{"formula": "2H-WSe2", "sg": "P63/mmc", "xc": "optB88-vdW", "calculated band gap [eV]": 1.08, "measured": "band gap = 1.2 eV (indirect)"}
{"formula": "AuGaSe₂", "sg": "P3m1, #156", "case": "at 3 GPa", "xc": "r2SCAN meta-GGA", "calculated band gap [eV]": 0.00}
{"formula": "HfSnO4", "sg": "Cmmm", "case": "+2% uniaxial strain along [100]", "xc": "DFT-LDA", "calculated band gap [eV]": 1.90}
{"formula": "Ba3HfTi2O9", "sg": "Pmm2", "xc": "DFT (PBEsol)", "calculated band gap [eV]": 2.09}
{"formula": "alpha′-Ag₃In", "sg": "Pm3̄m, #221", "xc": "BLYP", "calculated band gap [eV]": 0.00}
{"formula": "rocksalt lithium hydride", "case": "-2% biaxial strain in the (001) plane", "xc": "GW (G₀W₀@PBE)", "calculated band gap [eV]": 4.50}
{"formula": "fcc calcium", "case": "at 1 GPa", "xc": "DFT (PBEsol)", "calculated band gap [eV]": 0.00, "measured": "Ca (Fm-3m) at ambient pressure: band gap = 0 eV (a metal, no gap)"}
{"formula": "Sn₂Pb₃Si₃", "sg": "Pm, #6", "case": "at 3 GPa", "xc": "PW91", "calculated band gap [eV]": 0.00}
{"formula": "SnGe₃HfSiN₈", "sg": "Pm, #6", "case": "+1.5% uniaxial strain along [100]", "xc": "PBE0@PBE", "remark": "doubtful: the step to a band edge, which was taken from another method's bands, may not hold here", "calculated band gap [eV]": 3.42}
{"formula": "CdZnSSe", "sg": "Pmm2, #25", "case": "-1% biaxial strain in the (010) plane", "xc": "HSE06@PBE", "calculated band gap [eV]": 1.75, "measured": "Cd0.5Zn0.5S0.5Se0.5 (wurtzite, P63mc): band gap = 2.43 eV (film, 300 K, optical transmission)"}
{"formula": "aluminum antimonide", "case": "-0.8% biaxial strain in the (001) plane", "xc": "PBE0@PBE", "calculated band gap [eV]": 2.29, "measured": "unstrained AlSb (F-43m): band gap = 1.58 eV (indirect)"}
{"formula": "TiNbSiGe", "sg": "Pmm2, #25", "case": "-2% biaxial strain in the (001) plane", "xc": "RPBE", "calculated band gap [eV]": 0.00}